DFT results

NaCl-type Al0.67Sc0.33N with beryllium substituting for 2.08% of the cations and oxygen for 2.08% of the anions (stress-free, one quasi-random Al31Sc16BeN47O cell) was studied in r²SCAN (remark: not checked against measurements), where its a lattice parameter equals 4.217 Å. intermetallic Li2AgPb (F-43m, cubic) was studied in GGA-PBEsol, where its unit-cell parameter a equals 6.635 Å. Experimentally, it has a = 6.678 Å (Li2EX series). FE o-phase HfO2 (Pca2_1) containing clusters of adjacent substitutional Y atoms (12.5% of cations) and compensating O vacancies (3.12% of O sites) (stress-free, Hf28Y4O62 cell) was studied in GGA-PBEsol (remark: not checked against measurements), where its a lattice parameter equals 5.227 Å, its unit-cell dimension along the b axis equals 5.063 Å and its c-axis lattice constant equals 5.101 Å. Sr and Hf co-doped wurtzite AlN (25% and 25% of cation sites, respectively) (stress-free, one quasi-random Al24Sr12Hf12N48 cell) was studied in r2SCAN+rVV10 (remark: not checked against measurements), where its a lattice parameter equals 3.451 Å and its c-axis lattice constant equals 5.259 Å.